First-principles data

hexagonal ordered Hg₀.₅Zn₀.₅S in P6₃mc
functional: r2SCAN
a-axis lattice constant: 3.974 angstrom
unit-cell edge length c: 26.50 angstrom
density: 6.049 g/cm³
avg. NN distance r_NN: 2.388 angstrom
min. S–1NN distance: 2.313 angstrom
longest S–neighbour distance in the first coordination sphere: 2.540 angstrom

cubic MnCo₃ intermetallic in Pm3̄m
functional: PBEsol
enthalpy of formation: 0.0 eV per atom

RuAl2 in I4/mmm, +1% biaxial strain in the (001) plane, other dimensions held
functional: PBEsol
avg. NN distance r_NN: 2.606 angstrom
min. Ru–1NN distance: 2.606 angstrom
longest Ru–neighbour distance in the first coordination sphere: 3.158 angstrom

tetragonal silicon(IV) oxide in I4₁/amd, -2.4% [100] uniaxial strain
functional: PBE
cell volume per atom: 9 Å³/atom
experimental value: unstrained SiO2 (P3221): volume 12.58 Å³/atom (298 K, diffraction)

hexagonal manganese bismuth chloride (Mn₂BiCl) in P6̄m2
functional: PBEsol
net magnetic moment μ: 0.0 μB per atom

monoclinic RuIrCo₂ intermetallic in C2/m
functional: PBE
D(E) averaged from about 0.2 eV below to about 0.2 eV above E_F: 1.449 states/eV per atom
⟨v_F⟩: 3.310 10⁵ m/s
spin polarisation in the vicinity of the Fermi level: -8.51 %
maximum local spin moment: 1.210 μB

KF in Fm-3m, at 2.5 GPa
functional: HSE06@PBE
calculated band gap E_g: 8.7 eV
experimental value: KF (Fm-3m) at ambient pressure: band gap 10.8 eV

monoclinic WPbS₂Se₂ in P2/m
functional: LDA
cell volume per atom: 21 Å³/atom

InGaS2, sheet
functional: r2SCAN
calculated minimum direct band gap: 2.455 eV

hexagonal tantalum chromium aluminum carbide (TaCrAlC) in P6₃mc
functional: PBE
enthalpy of formation: -0.3 eV per atom

rhombohedral Hf₃Ge₃N₈ in R3̄m
functional: MACE-MPA-0 (machine-learned potential)
Hill-averaged shear modulus G_H: 111.1 GPa
VRH Young's modulus: 283.4 GPa
elastic stiffness constant C11: 391.2 GPa
elastic stiffness constant C12: 127.3 GPa
elastic stiffness constant C13: 114.7 GPa
elastic stiffness constant C33: 399.5 GPa

beta-moly disilicide in P6₂22, (0001) plane strained biaxially by +3.6%, remaining dimensions unchanged
functional: PET-OMAD-S (machine-learned potential)
E_strained − E_unstrained: 44.33 meV atom⁻¹
⟨σ_∥⟩ (tension positive): 13.60 GPa

Sr2HfZrO6 in P4/mmm
functional: r2SCAN
calculated minimum direct band gap: 4.347 eV

tetragonal NaIn₂ intermetallic in I4/mmm
functional: PW91
bulk elastic modulus: 25 GPa

SbB5P6 in Amm2
functional: PBE+D3(BJ)
density: 3.083 g/cm³
avg. NN distance r_NN: 1.904 angstrom
a-axis lattice constant: 6.520 angstrom
cell length b: 3.292 angstrom
unit-cell edge length c: 18.15 angstrom
⟨d⟩ from the Sb site to its 3 NNs: 2.351 angstrom

Ga2AlP2As in P3m1, on the lattice of In2AlP2As
functional: PBE
avg. NN distance r_NN: 2.525 angstrom
⟨d⟩ from the Ga site to its 4 NNs: 2.559 angstrom